Computed values

r2SCAN predicts that triclinic As1 Ca4 Hf1 S23 Sc7 Zr4 in P1 has an electronic permittivity by r2SCAN of 6.58. r2SCAN predicts that rocksaline MgWN2 has an electronic permittivity by r2SCAN of 9.91. r2SCAN gives tetragonal As1 Ge1 In1 O6 in P4_2nm an electronic permittivity by r2SCAN of 4.31. r2SCAN gives TlInS2-II in R-3m an electronic permittivity by r2SCAN of 8.88. In experiments on TlInS2 (C2/c), the electronic permittivity is 6.55 (in the basal plane, 300 K, Wemple-DiDomenico fit to the visible and near-infrared index). r2SCAN gives triclinic Mg1 O7 S2 in P1 an electronic permittivity by r2SCAN of 2.35. r2SCAN gives trigonal Al1 Be1 Ca1 N4 P1 in P3_1 an electronic permittivity by r2SCAN of 4.53. r2SCAN predicts that TaCu3Po3Se in R3m has an electronic permittivity by r2SCAN of 9.07. r2SCAN predicts that triclinic Ge3 O16 Ti3 Zn4 in P-1 has an electronic permittivity by r2SCAN of 4.38. r2SCAN gives LiSbO3 in C2/m an electronic permittivity by r2SCAN of 3.26. r2SCAN predicts that W2MoS6 in Cmcm has an electronic permittivity by r2SCAN of 10.91. r2SCAN gives cubic Ca3 Cd1 Se4 in Pm-3m an electronic permittivity by r2SCAN of 7.41. r2SCAN gives KHg4Ga5Se6S6 in P1 an electronic permittivity by r2SCAN of 6.49. r2SCAN gives orthorhombic Na1 Nb1 O3 in P2_12_12_1 an electronic permittivity by r2SCAN of 5.13. r2SCAN gives tetragonal Al4 As4 Pd1 Zn1 in I-4 an electronic permittivity by r2SCAN of 14.65. r2SCAN predicts that tetragonal Ca3 Ge1 O5 in P4/ncc has an electronic permittivity by r2SCAN of 3.23. r2SCAN gives K2PdAs2 in Cmcm an electronic permittivity by r2SCAN of 6.40. r2SCAN predicts that orthorhombic Li1 O4 Pt1 Rh1 in Imma has an electronic permittivity by r2SCAN of 6.13. r2SCAN predicts that orthorhombic In1 Sc1 Se3 in Cmc2_1 has an electronic permittivity by r2SCAN of 7.32. r2SCAN predicts that monoclinic N6 Sr3 U2 in C2/m has an electronic permittivity by r2SCAN of 7.67. r2SCAN predicts that tetragonal Ag3 P6 Sn5 in I-42m has an electronic permittivity by r2SCAN of 15.48. r2SCAN gives rhombohedral Al1 O6 Sc3 in R-3 an electronic permittivity by r2SCAN of 4.01. r2SCAN gives YAcSe3 in Cmcm an electronic permittivity by r2SCAN of 6.85. r2SCAN predicts that cubic Cd1 S1 Se1 in P2_13 has an electronic permittivity by r2SCAN of 7.64. r2SCAN gives MgPdTeO6 in P321 an electronic permittivity by r2SCAN of 7.01.